Simulation summary

| Crystal | Space group | System | Method | Remark | Result | measured |
|---|---|---|---|---|---|---|
| TaNi6Sn | P4/mmm | - | HSE06 | without LO-TO splitting | highest zone-center phonon 260 cm⁻¹ | - |
| SnF₄ | I4₁md, No. 109 | - | MACE-MPA-0 (machine-learned potential) | - | volume 15.0 Å³ per atom | SnF4 (I4/mmm): volume = 13.01 Å³/atom (diffraction) |
| Nb₂V₂GeSi | P4mm, No. 99 | - | HSE06 | - | theoretical band gap 0.00 eV | - |
| AgCuSb | F-43m, No. 216 | - | HSE06 | - | theoretical band gap 0.00 eV | - |
| gray Se | - | -0.75% uniaxial strain along [1-100] | rVV10 | doubtful: it relaxed to a cell whose proportions differ from the given one's by over 8% | theoretical band gap 0.54 eV | unstrained Se (grey (trigonal), P3121): band gap = 1.8 eV |
| Al₄P₃Sb | Pmm2, No. 25 | - | LDA | - | formation energy -0.45 eV per atom | - |
| KBiSe2 | R3m | at 3 GPa | DD-RSH-CAM | - | theoretical band gap 1.77 eV | KBiSe2 (R-3m): optical gap = 1.09 eV (at room temperature, by diffuse reflectance, on a powder) |
| GaAl3N4 | P3m1 | at 10 GPa | r²SCAN | - | volume 10.2 Å³ per atom | - |